{"compound": "ZnKP", "space_group": "P63/mmc, #194", "method": "evGW0", "calculated electronic band gap [eV]": 2.02}
{"compound": "tin sesquioxide", "space_group": "R-3, #148", "method": "HSE06", "calculated electronic band gap [eV]": 3.21}
{"compound": "PbZr3O4F6", "space_group": "Fm-3m", "method": "HSE06", "calculated electronic band gap [eV]": 4.10}
{"compound": "Nb3TiO6", "space_group": "R-3, #148", "method": "HSE06", "calculated electronic band gap [eV]": 1.37}
{"compound": "Cr8Fe3MgO16", "space_group": "P-4m2, #115", "method": "r2SCANh", "calculated electronic band gap [eV]": 1.95}
{"compound": "ZnBa3O4", "space_group": "R-3c, #167", "method": "HSE06", "calculated electronic band gap [eV]": 3.46}
{"compound": "α-silver gallium oxide", "space_group": "R-3m, #166", "method": "r2SCAN", "calculated electronic band gap [eV]": 1.10, "lab value": "optical gap = 2.4 eV (powder, optical onset)"}
{"compound": "AlInNa2Te4", "space_group": "I-4, #82", "method": "G0W0 with spin-orbit coupling", "calculated electronic band gap [eV]": 2.90}